DFT results

1. CsAuSe2 in P4/mbm, no. 127: evGW0 calculated band gap 2.00 eV
2. TlB2N2 in Pmc21, no. 26: r2SCAN+rVV10 width of the clear window above the lowest plasmon 0.00 eV, width of the hyperbolic range of photon energy 1.35 eV, chroma C* 19, lightness L* 81, redness a* -6, yellowness b* 19
3. LiAgF4 in C2/m, no. 12: DFT-r2SCAN volume 12.2 Å³ per atom
4. Zn2Pt3O8 in P-1, no. 2: DFT-r2SCAN volume 11.7 Å³ per atom
5. Sn5SiO4(PO4)2 in Iba2: r2SCAN+rVV10 energy above competing phases 36 meV/atom
6. CrB-type HfAl in Cmcm, no. 63: PBEsol, from the Fermi surface mean plasma frequency 4.59 eV
7. Fe2TiSi in I4/mmm, no. 139: DFT-r2SCAN volume 11.3 Å³ per atom
8. Ca3AlSb3 in Pnma: r2SCAN+rVV10 net magnetic moment 0.00 μB per atom
9. BiInTe3 in R3m: r2SCAN, of the electrons alone, at long wavelengths birefringence 0.377, refractive index 4.404
10. CaCoRuAs2 in I-4m2: DFT-r2SCAN volume 17.7 Å³ per atom
11. Na3AgBr4 in Pm-3m: r2SCAN+rVV10 calculated band gap 1.88 eV
12. NaY3SiS7 in P63, no. 173: r2SCAN+rVV10 net magnetic moment 0.00 μB per atom
13. V2GaAl5 in P-4m2: DFT-r2SCAN net magnetic moment 0.00 μB per atom
14. LaBi3O4S2 in Pm: DFT-PBEsol formation energy -1.55 eV per atom
15. Li2BeSi in P63/mmc, no. 194: DFT-r2SCAN phonon-limited resistivity at 300 K along the best direction in r2SCAN 19.65 μΩ cm, ratio of the highest to the lowest resistivity by direction in r2SCAN 3.87, phonon-limited resistivity at 77 K by Ziman's formula in r2SCAN 1.42 μΩ cm, rise of the phonon-limited resistivity with temperature at 300 K 0.487 % per K, Drude lifetime of the electrons at 300 K in r2SCAN 28.0 fs, plasma energy in r2SCAN 2.59 eV
16. UHfC2 in I41/amd, no. 141: DFT-r2SCAN density 13.03 g/cm³, cohesive energy 7.39 eV/atom, states at Fermi level 0.539 per eV per atom
17. Na3Li2Ir3N3 in P-62m, no. 189: DFT-r2SCAN formation energy -0.23 eV per atom
18. LiIO2F2 in P21, no. 4: r2SCAN+rVV10 highest vibration at Γ, without the longitudinal shift 851 cm⁻¹, scattering efficiency of the strongest Raman line between 120 and 400 cm⁻¹ 36.3 10⁻⁹ per cm and steradian, scattering efficiency of all the Raman lines between 120 and 400 cm⁻¹, longitudinal ones aside 277.6 10⁻⁹ per cm and steradian, share of the strongest Raman line between 120 and 400 cm⁻¹ in the spectrum's area 4 %
19. RbCaBr3 in Pnma, temperature: 300: Boltzmann equation in PET-MAD, on a structure that the potential relaxed and DFT didn't mean lattice thermal conductivity at 300 K by the Boltzmann equation in a learned potential 0.60 W/(m K), lattice thermal conductivity in its best direction at 300 K by the Boltzmann equation in a learned potential 0.64 W/(m K), lattice thermal conductivity in its worst direction at 300 K by the Boltzmann equation in a learned potential 0.57 W/(m K), ratio of the best direction's lattice thermal conductivity to the worst's at 300 K by the Boltzmann equation in a learned potential 1.13, mean lattice thermal conductivity with one isotope of each element at 300 K by the Boltzmann equation in a learned potential 0.61 W/(m K), mean width of the phonons, as a share of their frequency, at 300 K by the Boltzmann equation in a learned potential 7.8 %
20. BaLa3SnSe3 in Pm-3m: r2SCAN+rVV10 formation energy -1.97 eV per atom
21. Ca2AsCl in R-3m, no. 166: r2SCAN+rVV10 change of the mean refractive index with pressure 23.82 10⁻³ per GPa, largest stress-optic coefficient 12.7 per TPa, largest acousto-optic figure of merit for longitudinal sound 29.88 10⁻¹⁵ s³/kg
22. Dion–Jacobson rubidium calcium niobate: DFT-r2SCAN calculated band gap 2.09 eV
23. Ba2CdSe3 in Pnma, no. 62: r2SCAN+rVV10 volume 31.2 Å³ per atom [experimental value: volume 30.79 Å³/atom (diffraction)]
24. LuSI in Pmmn, no. 59: r2SCAN+D4 calculated least direct gap 2.93 eV